r²SCAN gives ZrPt6Ag (P4/mmm) (-2.4% biaxial strain in the (001) plane) a lattice constant a of 3.903 Å, a lattice constant c of 8.232 Å, a density of 18.13 g/cm³, a mean distance to the nearest neighbour of 2.760 Å, a shortest distance from Pt to its first shell of neighbours of 2.760 Å and a longest distance from Pt to its first shell of neighbours of 2.851 Å.

r²SCAN predicts that GaAuCu2Se4 (I-42m) has a lattice constant a of 5.669 Å, a lattice constant c of 11.06 Å, a density of 6.631 g/cm³, a mean distance to the nearest neighbour of 2.411 Å, a shortest distance from Au to its first shell of neighbours of 2.553 Å and a longest distance from Au to its first shell of neighbours of 2.553 Å.

r²SCAN predicts that Al3IrTa2 (P63/mmc) (at 16 GPa) has a lattice constant a of 5.009 Å, a lattice constant c of 7.872 Å, a density of 12.33 g/cm³, a mean distance to the nearest neighbour of 2.577 Å, a shortest distance from Ta to its first shell of neighbours of 2.828 Å and a longest distance from Ta to its first shell of neighbours of 3.097 Å.

HSE gives CdPb3SeTe3 (Cm) (at 6 GPa) a lattice constant a of 14.26 Å, a lattice constant b of 4.320 Å, a lattice constant c of 7.489 Å, a density of 8.728 g/cm³, a mean distance to the nearest neighbour of 2.959 Å and a shortest distance from Cd to its first shell of neighbours of 2.841 Å.

GGA-PBEsol gives Ni12Fe3Mn (P4/mmm) (-0.5% uniaxial strain along [110]) a lattice constant a of 3.487 Å, a lattice constant c of 14.01 Å, a density of 9.036 g/cm³, a mean distance to the nearest neighbour of 2.455 Å, a shortest distance from Ni to its first shell of neighbours of 2.449 Å and a longest distance from Ni to its first shell of neighbours of 2.496 Å.

r²SCAN predicts that AlAg2BO4 (I-4) has a lattice constant a of 4.838 Å, a lattice constant c of 7.436 Å, a density of 6.059 g/cm³ and a mean distance to the nearest neighbour of 1.752 Å.

r²SCAN predicts that Zr4BN3 (Pm-3m) has a lattice constant a of 4.656 Å, a density of 6.872 g/cm³, a mean distance to the nearest neighbour of 2.328 Å, a shortest distance from N to its first shell of neighbours of 2.328 Å and a longest distance from N to its first shell of neighbours of 2.328 Å.

r²SCAN predicts that Sn2Ni2SrBa (Cm) (-0.75% biaxial strain in the (001) plane) has a lattice constant a of 12.38 Å, a lattice constant b of 4.385 Å, a lattice constant c of 5.888 Å, a density of 6.105 g/cm³, a mean distance to the nearest neighbour of 2.662 Å and a shortest distance from Ba to its first shell of neighbours of 2.973 Å.

r²SCAN gives Zr5S4 (I4/m) a lattice constant a of 10.20 Å, a lattice constant c of 3.557 Å, a density of 5.243 g/cm³, a mean distance to the nearest neighbour of 2.652 Å, a shortest distance from Zr to its first shell of neighbours of 2.644 Å and a longest distance from Zr to its first shell of neighbours of 3.019 Å.

GGA-PBEsol gives Ni7CoB4 (Amm2) (+2% uniaxial strain along [001]) a lattice constant a of 6.912 Å, a lattice constant b of 4.174 Å, a lattice constant c of 7.102 Å, a density of 8.316 g/cm³, a mean distance to the nearest neighbour of 2.086 Å and a shortest distance from Ni to its first shell of neighbours of 2.101 Å.

r²SCAN gives Bi2SnZn (Pmmn) (-2% uniaxial strain along [001]) a lattice constant a of 3.462 Å, a lattice constant b of 6.096 Å, a lattice constant c of 10.38 Å, a density of 9.126 g/cm³, a mean distance to the nearest neighbour of 2.982 Å and a shortest distance from Zn to its first shell of neighbours of 2.946 Å.

HSE gives AlYSc2N4 (P4mm) a lattice constant a of 3.219 Å, a lattice constant c of 9.010 Å, a density of 4.658 g/cm³ and a mean distance to the nearest neighbour of 2.122 Å.

GGA-PBEsol predicts that A15 GaV3 (spins ferromagnetic) has a lattice constant a of 4.724 Å, a density of 7.010 g/cm³ and a mean distance to the nearest neighbour of 2.432 Å. In the lab, GaV3 (A15, Pm-3n) shows a = 4.816 Å. In the lab, GaV3 (A15 (Cr3Si type), Pm-3n) shows a density of 6.6 g/cm³.

GGA-PBEsol predicts that Ag3PTe2S2 (Pc) has a lattice constant a of 6.667 Å, a lattice constant b of 7.070 Å, a lattice constant c of 10.69 Å, a density of 5.569 g/cm³, a mean distance to the nearest neighbour of 2.328 Å and a β of the conventional cell of 127.1 °.

r²SCAN gives RuCo2IrSi4 (Pmmm) a lattice constant a of 3.252 Å, a lattice constant b of 3.800 Å, a lattice constant c of 7.612 Å, a density of 9.240 g/cm³, a mean distance to the nearest neighbour of 2.488 Å and a shortest distance from Si to its first shell of neighbours of 2.483 Å.

HSE06+D3 predicts that C6I6 (P21/c) has a lattice constant a of 8.965 Å, a lattice constant b of 4.471 Å, a lattice constant c of 18.01 Å, a density of 4.275 g/cm³, a mean distance to the nearest neighbour of 1.746 Å and a β of the conventional cell of 116.2 °. Measurements on it find a = 8.87, b = 4.29 Å (on the paper's own axes).

r²SCAN gives Al2Ag2Y (I4/mmm) (remark: doubtful: the k-mesh, or the interpolation on it, may be too coarse) a lattice constant a of 4.192 Å and a lattice constant c of 11.38 Å.

PBE+U gives TaNi3Ag2O8 (R-3m) a lattice constant a of 6.269 Å and a lattice constant c of 15.05 Å.

r²SCAN predicts that Ti5Co4Nb (P4/mmm) has a lattice constant a of 2.982 Å, a lattice constant c of 15.95 Å, a density of 6.649 g/cm³, a mean distance to the nearest neighbour of 2.615 Å, a shortest distance from Nb to its first shell of neighbours of 2.897 Å and a longest distance from Nb to its first shell of neighbours of 2.982 Å.

r2SCAN+rVV10 predicts that VW2Se4Te2 (P3m1) has a lattice constant a of 3.380 Å, a lattice constant c of 20.79 Å, a density of 7.990 g/cm³ and a mean distance to the nearest neighbour of 2.584 Å.

r²SCAN gives Ni7Fe6Cu (P4/mmm) (at 1.5 GPa) a lattice constant a of 2.511 Å, a lattice constant c of 24.56 Å, a density of 8.681 g/cm³, a mean distance to the nearest neighbour of 2.494 Å and a mean distance from the Cu site to its 12 nearest neighbours of 2.499 Å.

r²SCAN gives InNa5F8 (R-3m) a lattice constant a of 6.539 Å, a lattice constant c of 16.51 Å, a density of 3.110 g/cm³ and a mean distance to the nearest neighbour of 2.130 Å.

GGA-PBEsol predicts that Pd8Ni3Pt (P1) (-0.8% uniaxial strain along [100]) has a lattice constant a of 5.175 Å, a lattice constant b of 5.401 Å, a lattice constant c of 6.904 Å, a density of 12.32 g/cm³, a mean distance to the nearest neighbour of 2.595 Å and a shortest distance from Pt to its first shell of neighbours of 2.574 Å.

GGA-PBEsol predicts that Ni5Pt7 (Pmm2) (+1% biaxial strain in the (010) plane) has a lattice constant a of 2.722 Å, a lattice constant b of 7.931 Å, a lattice constant c of 7.474 Å, a density of 17.07 g/cm³, a mean distance to the nearest neighbour of 2.572 Å and a shortest distance from Ni to its first shell of neighbours of 2.545 Å.

GGA-PBEsol predicts that Ni8Fe2Mn (C2/m) (+1.2% uniaxial strain along [100]) has a lattice constant a of 12.74 Å, a lattice constant b of 3.479 Å, a lattice constant c of 5.538 Å, a density of 8.924 g/cm³, a mean distance to the nearest neighbour of 2.449 Å and a shortest distance from Fe to its first shell of neighbours of 2.438 Å.

HSE gives Sc4Al3N7 (R3m) a lattice constant a of 3.049 Å, a lattice constant c of 52.05 Å, a density of 4.266 g/cm³ and a mean distance to the nearest neighbour of 2.137 Å.

HSE06+D3 gives Bi4Te4SeS (P2/m) (-1.5% uniaxial strain along [010]) a lattice constant a of 7.410 Å, a lattice constant b of 4.198 Å, a lattice constant c of 10.57 Å, a density of 7.587 g/cm³, a mean distance to the nearest neighbour of 3.014 Å and a shortest distance from Bi to its first shell of neighbours of 3.000 Å.

r²SCAN gives SnAg2CaSe4 (I-42m) a lattice constant a of 6.423 Å, a lattice constant c of 11.37 Å, a density of 4.887 g/cm³ and a mean distance to the nearest neighbour of 2.616 Å.

r²SCAN gives Zn4P6N12O (I-43m) a lattice constant a of 8.016 Å, a density of 4.071 g/cm³ and a mean distance to the nearest neighbour of 1.716 Å. Measurements on it find a = 8.242 Å.

r²SCAN gives Ga5InP3As3 (Pmm2) a lattice constant a of 3.978 Å, a lattice constant b of 11.95 Å, a lattice constant c of 5.641 Å, a density of 4.839 g/cm³ and a mean distance to the nearest neighbour of 2.403 Å.

r²SCAN gives TaSi3C4 (Amm2) (at 12 GPa) a lattice constant a of 3.097 Å, a lattice constant b of 6.304 Å, a lattice constant c of 8.859 Å, a density of 6.015 g/cm³, a mean distance to the nearest neighbour of 1.887 Å and a shortest distance from Si to its first shell of neighbours of 1.858 Å.

HSE gives Zn2HgMgTe4 (Amm2) (+2% biaxial strain in the (010) plane) a lattice constant a of 4.554 Å, a lattice constant b of 8.769 Å, a lattice constant c of 13.00 Å, a density of 5.539 g/cm³, a mean distance to the nearest neighbour of 2.728 Å and a shortest distance from Mg to its first shell of neighbours of 2.803 Å.